Computed values

## Au5Ag (P2/m), -1.2% biaxial strain in the (001) plane
PBE results
DOS within ~0.2 eV of E_F: 0.282 states/eV per atom
mean in-plane normal stress in the tension-positive convention: -1.724 GPa

## NbMo (Cmmm), +3% biaxial strain in the (100) plane, other dimensions held
PBEsol results
DOS within ~0.2 eV of E_F: 0.706 states/eV per atom
mean carrier speed at the Fermi energy: 6.907 10⁵ m/s
strain energy per atom: 44.48 meV per atom
mean in-plane normal stress in the tension-positive convention: 14.22 GPa

## Zr2InC MAX phase (P63/mmc)
PBEsol results
remark: doubtful: the average over energy may be far from the value at the Fermi level itself, and can even change the other way
DOS within ~0.2 eV of E_F: 0.285 states/eV per atom

## FeB-type TiSi, +2.4% shear strain between [010] and [100]
PBE results
DOS within ~0.2 eV of E_F: 0.316 states/eV per atom
strain energy per atom: 3.935 meV per atom
shear stress component: 3.510 GPa

## AlSb (Cmcm), +3% uniaxial strain along [010]
PBEsol results
DOS within ~0.2 eV of E_F: 0.375 states/eV per atom
uniaxial stress σ (positive in tension): 1.510 GPa

## W2MoSi6 (C2/m), -0.5% biaxial strain in the (010) plane
rev-vdW-DF2 results
DOS within ~0.2 eV of E_F: 0.082 states/eV per atom

## Ni (Fd-3m), at 4.5 GPa
WC results
DOS within ~0.2 eV of E_F: 2.039 states/eV per atom
DOS spin polarization near E_F: -60.77 %
maximum atom-resolved spin moment: 0.540 μB
H − H_hcp: 237.0 meV per atom
observed: Ni (Fm-3m) at ambient pressure: ordered moment = 0.62 μB (for Ni, neutron scattering)

## NiFe (I41/amd)
r²SCAN results
DOS within ~0.2 eV of E_F: 0.791 states/eV per atom
mean carrier speed at the Fermi energy: 3.155 10⁵ m/s
DOS spin polarization near E_F: -68.00 %
maximum atom-resolved spin moment: 2.913 μB
observed: NiFe (alloy, Fm-3m): ordered moment = 2.6 μB (for Fe, neutron diffuse scattering)

## Li2AuGe (F-43m), -0.8% uniaxial strain along [001]
rSCAN results
DOS within ~0.2 eV of E_F: 0.247 states/eV per atom
mean carrier speed at the Fermi energy: 10.06 10⁵ m/s

## InBNP (P-6m2)
LDA results
DOS within ~0.2 eV of E_F: 0.858 states/eV per atom

## TaWMoSi6 (Cm)
r²SCAN results
DOS within ~0.2 eV of E_F: 0.240 states/eV per atom

## NbN (P63mc)
r²SCAN results
DOS within ~0.2 eV of E_F: 0.261 states/eV per atom
mean carrier speed at the Fermi energy: 3.221 10⁵ m/s